DFT results

When Ti4V4Re2O25 (P-1) is calculated with HSE06, the calculated least direct gap is 4.25 eV and the calculated band gap with spin-orbit coupling is 4.24 eV.

When Yb4Al2Sb2Se3 (R-3m) is calculated with r2SCAN (remark: with spin-orbit coupling), the energy above competing phases is 53 meV/atom.

When a (01-15)-oriented surface of rhombohedral Cd2TeSe (No. 160) is calculated with r2SCAN (remark: may be polar), the surface energy is 0.40 J/m².

When tetragonal InNiSb2 (No. 122) is calculated with HSE06+D3, the formation energy is 0.08 eV per atom.

We ran r2SCAN on a (2 1 0)-oriented surface of orthorhombic GaPtSc (No. 62) (remark: on (210), nearest to Pt and Sc) and found that its energy of CH4's fragments side by side in r2SCAN is 0.01 eV.

We ran vdW-DF-cx on W2Si (P4/nmm) and found that its net magnetic moment is 0.00 μB per atom.

We ran DD-r²SCANH with spin-orbit coupling on trigonal LaCa3H9 (No. 156) and found that its calculated band gap is 2.75 eV.

We ran r²SCAN+rVV10 on Ga2Al7As9 (P3m1) and found that its net magnetic moment is 0.00 μB per atom.

When a (10-10)-oriented surface of hexagonal CuLu3SiSe7 (No. 173) (another cut) is calculated with r2SCAN, the surface energy is 0.54 J/m².

We ran r2SCAN on orthorhombic AlZn2CsTe4 (No. 20) and found that its electronic permittivity by r2SCAN is 6.50.

We ran HSE06 on BaBiSbO6 (P312) and found that its calculated band gap is 3.35 eV.

We ran the study of a defect in HSE06 (with r²SCAN+rVV10's lattice and size correction) on interstitial H in Se4S (C2) and found that its defect's donor level by HSE06, below the conduction-band bottom is 1.31 eV, its defect's acceptor level by HSE06, above the valence-band top is 0.89 eV, its defect's deepest level by HSE06, from the nearer band edge is 0.87 eV and its formation energy of interstitial H⁺ at the valence-band top, from H2 gas, by HSE06 is 0.95 eV.

When tetragonal Bi2AlIn (No. 122) is calculated with RPBE (remark: relaxed again to a volume 9% larger than its try's), the adsorption energy of N by RPBE is 0.83 eV.

We ran r²SCAN+rVV10 on rhombohedral Ga6La4IF (No. 160) and found that its density is 6.25 g/cm³, its energy above competing phases is 46 meV/atom, its cohesive energy is 4.43 eV/atom and its states at Fermi level is 0.34 per eV per atom.

We ran r2SCAN on MgIrZn (Imma) and found that its volume is 15.7 Å³ per atom.

We ran r2SCAN on hexagonal Pd3Zr25Ge12 (No. 193) and found that its net magnetic moment is 0.00 μB per atom.

We ran r2SCAN on TiSi8N12 (Pm) and found that its formation energy is -1.28 eV per atom.

When trigonal CeIn5B6O18 (No. 147) is calculated with r2SCAN, the shear modulus is 67 GPa and the Young's modulus is 176 GPa.

When rhombohedral AlPt8Pd4Ni (No. 166) is calculated with r2SCAN, the density is 16.63 g/cm³, the energy above competing phases is 43 meV/atom, the cohesive energy is 5.23 eV/atom and the states at Fermi level is 1.12 per eV per atom.

Measurements on Ta2O5 (phase not stated) find a density of 8.2 g/cm³ (printed as specific gravity) and a cohesive energy of 7.16 eV per atom (atomization enthalpy at 298 K, from measured heats, thermochemical cycle). We ran r2SCAN on B-Ta2O5 (No. 15) and found that its density is 8.75 g/cm³, its energy above competing phases is -112 meV/atom and its cohesive energy is 7.35 eV/atom.

We ran r²SCAN+rVV10 on orthorhombic VRb2Se3 (No. 69) and found that its density is 3.46 g/cm³, its energy above competing phases is 90 meV/atom and its cohesive energy is 3.61 eV/atom.

We ran r2SCAN on a (0 1 1)-oriented surface of triclinic W8Zn7Sr16BaO48 (No. 2) and found that its surface energy is 0.94 J/m².

When tetragonal WSnLiNaN4 (No. 82) is calculated with r²SCAN+rVV10, the net magnetic moment is 0.00 μB per atom.

We ran r²SCAN+rVV10 on rhombohedral Si2O3Cl2 (No. 148) and found that its bulk modulus is 18 GPa.

We ran DD-RSH-CAM with spin-orbit coupling on zircon-type VLaO4 and found that its calculated excess of the least direct gap over the band gap by DD-RSH-CAM is 0.03 eV.

We ran r2SCAN on rhombohedral ZnBa3O4 (No. 167) and found that its volume is 18.6 Å³ per atom.

When a (0 0 1)-oriented surface of monoclinic ZnRu3 (No. 11) is calculated with learned potential, on a structure that it relaxed and DFT didn't, the adsorption energy of CO by a learned potential, on a structure that it relaxed and DFT didn't is -0.73 eV.

We ran r2SCAN on tetragonal Pd9Mn2Br (No. 115) and found that its bulk modulus is 58 GPa.

We ran r2SCAN on Ac5RuS4 (P63/mmc) and found that its calculated band gap is 0.00 eV.

We ran r2SCAN on hexagonal Pd2Co (No. 194) and found that its density is 10.84 g/cm³, its cohesive energy is 4.29 eV/atom and its states at Fermi level is 0.831 per eV per atom.

When monoclinic CaNaGeTeSe2 (No. 12) is calculated with r²SCAN+rVV10, the net magnetic moment is 0.00 μB per atom.

When FeYO3 (Pnma) is measured, the volume is 11.19 Å³/atom (diffraction). When hexagonal FeYO3 (No. 185) is calculated with r²SCAN+U, the volume is 12.5 Å³ per atom.